Benchmark for KBCF6 (P21/c)

Volume
- measured: 13.65 Å³/atom (diffraction)
- calculated, DFT-r2SCAN: 13.23 Å³/atom